## trigonal K₂PdC₂ (P3̄m1, no. 164)
hybrid DFT (HSE06) results
theoretical bandgap energy: 2.29 eV
experimental value: optical gap 2.55 eV (at the absorption edge's inflection point, at an unstated temperature, by diffuse reflectance, on a powder)

## cubic La₃AlO (Pm3̄m, no. 221)
DFT-PBEsol results
net magnetization: 0.00 μ_B/atom